Ti2V6N7 (Fm-3m) by the learned potential PET-OMATPES, at its own relaxed structure and not DFT's → volume in a learned potential, at its own relaxed structure 9.28 Å³ per atom, formation energy in a learned potential, at its own relaxed structures -1.330 eV per atom, energy above rivals in a learned potential, at its own relaxed structures 102 meV per atom
Ba2Pa6OsIr (Fm-3m) by the learned potential PET-MAD, at its own relaxed structure and not DFT's → volume in a learned potential, at its own relaxed structure 31.53 Å³ per atom, formation energy in a learned potential, at its own relaxed structures 0.096 eV per atom, energy above rivals in a learned potential, at its own relaxed structures 657 meV per atom
PtBe3Al2 (R-3m) by the learned potential PET-MAD, at its own relaxed structure and not DFT's → volume in a learned potential, at its own relaxed structure 11.33 Å³ per atom, formation energy in a learned potential, at its own relaxed structures -0.405 eV per atom, energy above rivals in a learned potential, at its own relaxed structures 77 meV per atom
WReSiP2 (C2/m) by the learned potential PET-MAD, at its own relaxed structure and not DFT's → volume in a learned potential, at its own relaxed structure 15.02 Å³ per atom, formation energy in a learned potential, at its own relaxed structures -0.320 eV per atom, energy above rivals in a learned potential, at its own relaxed structures 91 meV per atom
AcAlGe (Imma) by the learned potential PET-MAD, at its own relaxed structure and not DFT's → volume in a learned potential, at its own relaxed structure 26.32 Å³ per atom, formation energy in a learned potential, at its own relaxed structures -0.547 eV per atom, energy above rivals in a learned potential, at its own relaxed structures 55 meV per atom
ZrRuSe (P4/nmm) by the learned potential PET-MAD, at its own relaxed structure and not DFT's → volume in a learned potential, at its own relaxed structure 19.00 Å³ per atom, formation energy in a learned potential, at its own relaxed structures -0.747 eV per atom, energy above rivals in a learned potential, at its own relaxed structures 313 meV per atom
YNbSi (P4/nmm) by the learned potential PET-MAD, at its own relaxed structure and not DFT's → volume in a learned potential, at its own relaxed structure 20.72 Å³ per atom, formation energy in a learned potential, at its own relaxed structures -0.698 eV per atom, energy above rivals in a learned potential, at its own relaxed structures -6 meV per atom
RbHf2Se3 (P63/mmc) by the learned potential PET-MAD, at its own relaxed structure and not DFT's → volume in a learned potential, at its own relaxed structure 24.08 Å³ per atom, formation energy in a learned potential, at its own relaxed structures -1.322 eV per atom, energy above rivals in a learned potential, at its own relaxed structures 117 meV per atom
nickel(II) selenide (R-3m) by the learned potential PET-OMATPES, at its own relaxed structure and not DFT's → volume in a learned potential, at its own relaxed structure 16.91 Å³ per atom, formation energy in a learned potential, at its own relaxed structures -0.210 eV per atom, energy above rivals in a learned potential, at its own relaxed structures 119 meV per atom [measured: NiSe (P63/mmc): volume = 15.55 Å³/atom (diffraction); NiSe (phase not stated): formation enthalpy = -14.7 kcal/mol (precipitated)]
La2ThC2 (P-3m1) by the learned potential PET-MAD, at its own relaxed structure and not DFT's → volume in a learned potential, at its own relaxed structure 23.55 Å³ per atom, formation energy in a learned potential, at its own relaxed structures -0.299 eV per atom, energy above rivals in a learned potential, at its own relaxed structures 14 meV per atom